LiCuSc2Se4 (I-42m), +5.4% shear strain between [100] and [001]; r²SCAN (remark: without LO-TO splitting); highest Γ-point phonon frequency: 319 cm^-1
ordered Sn0.25Si0.25Ge0.5 (C2/m); r²SCAN (remark: without LO-TO splitting); highest Γ-point phonon frequency: 386 cm^-1
Y2CuAgSn (Amm2), at 2 GPa; HSE06 (remark: without LO-TO splitting); highest Γ-point phonon frequency: 190 cm^-1
Ir2CdAl (P4/mmm), on the lattice of Ir2ZnAl; HSE03 (remark: without LO-TO splitting); highest Γ-point phonon frequency: 412 cm^-1
SrTe (strontium telluride) (P63/mmc), at 1.5 GPa; r²SCAN (remark: without LO-TO splitting); highest Γ-point phonon frequency: 171 cm^-1
MoAgPt (I4mm); PET-OMAD-S (machine-learned potential) (remark: without LO-TO splitting); highest Γ-point phonon frequency: 226 cm^-1
Cu3C (P6322); MACE-MPA-0 (machine-learned potential) (remark: without LO-TO splitting); highest Γ-point phonon frequency: 537 cm^-1
B2Ga2Al3P7 (R3m), on the lattice of B2Ga2Al3As7; r²SCAN (remark: without LO-TO splitting); highest Γ-point phonon frequency: 653 cm^-1
InAl2P2N (I-4m2); PET-OMat-S (machine-learned potential) (remark: without LO-TO splitting); highest Γ-point phonon frequency: 472 cm^-1
ZnNbF6 (P312), at 15 GPa; PBEsol (remark: without LO-TO splitting); highest Γ-point phonon frequency: 658 cm^-1
CaPdAuZn (R3m); PET-MAD-S 1.6 (machine-learned potential) (remark: without LO-TO splitting); highest Γ-point phonon frequency: 200 cm^-1
TaV2C (Cmcm); PBEsol (remark: without LO-TO splitting); highest Γ-point phonon frequency: 581 cm^-1
ordered Ge0.25Si0.75C (P-4m2), -3% uniaxial strain along [001]; r²SCAN (remark: without LO-TO splitting); highest Γ-point phonon frequency: 913 cm^-1
Rb2AgAsF6 (Fm-3m); PBEsol (remark: without LO-TO splitting); highest Γ-point phonon frequency: 459 cm^-1
Te4Sb3AsCl4 (Cm); PET-MAD-S 1.6+D3(BJ) (machine-learned potential) (remark: without LO-TO splitting); highest Γ-point phonon frequency: 244 cm^-1
ScBrI2 (Cm); BEEF-vdW (remark: without LO-TO splitting); highest Γ-point phonon frequency: 324 cm^-1
ordered In0.25Ga0.25Al0.5N (C2/m), at 8 GPa; r²SCAN (remark: without LO-TO splitting); highest Γ-point phonon frequency: 737 cm^-1
CaYIrRh3 (R3m), +1.2% shear strain between [0001] and [1-100]; PBEsol (remark: without LO-TO splitting); highest Γ-point phonon frequency: 265 cm^-1
ordered Sc0.25In0.5Al0.25N (Pmm2); r²SCAN (remark: without LO-TO splitting); highest Γ-point phonon frequency: 655 cm^-1
KGaSi (P63/mmc); PET-MAD-S 1.6+D3(BJ) (machine-learned potential) (remark: without LO-TO splitting); highest Γ-point phonon frequency: 375 cm^-1
Mo2Al3 (C2/m); HSE06 (remark: without LO-TO splitting); highest Γ-point phonon frequency: 391 cm^-1
GaAlS2Se (Cm), +1% biaxial strain in the (100) plane, other dimensions held; r²SCAN (remark: without LO-TO splitting); highest Γ-point phonon frequency: 495 cm^-1
2H-SiC (P63mc), started as wurtzite; PET-OMAD-S (machine-learned potential) (remark: without LO-TO splitting); highest Γ-point phonon frequency: 839 cm^-1 [lab value: SiC (3C (zinc blende), F-43m): highest zone-centre phonon = 797.5 cm⁻¹ (292 K, FTIR reflectance)]
ordered InP0.8Sb0.2 (Cm), +2% uniaxial strain along [100]; r²SCAN (remark: without LO-TO splitting); highest Γ-point phonon frequency: 323 cm^-1
ferroelectric orthorhombic hafnia, -2% biaxial strain in the (100) plane; PBEsol (remark: without LO-TO splitting); highest Γ-point phonon frequency: 747 cm^-1 [lab value: unstrained HfO2 (P21/c): highest zone-centre phonon = 773 cm⁻¹ (Raman scattering)]
ordered Sc0.5In0.5N (I41/amd); PET-MAD-S 1.6 (machine-learned potential) (remark: without LO-TO splitting); highest Γ-point phonon frequency: 507 cm^-1
ordered Sn0.125Ge0.625Si0.25 (Cmm2), +4.5% biaxial strain in the (001) plane; GFN1-xTB (tight binding) (remark: without LO-TO splitting); highest Γ-point phonon frequency: 312 cm^-1
CaTiF6 (calcium hexafluorotitanate) (C2/m); PBEsol (remark: without LO-TO splitting); highest Γ-point phonon frequency: 641 cm^-1
KNaZnS2 (C2/c); r²SCAN (remark: without LO-TO splitting); highest Γ-point phonon frequency: 334 cm^-1
Rh2NiGe (P4/mmm); PBEsol (remark: without LO-TO splitting); highest Γ-point phonon frequency: 265 cm^-1
Pt4GaAl3 (P4/mmm); PBEsol (remark: without LO-TO splitting); highest Γ-point phonon frequency: 328 cm^-1
TiNbCN (P4/mmm); LDA (remark: without LO-TO splitting); highest Γ-point phonon frequency: 622 cm^-1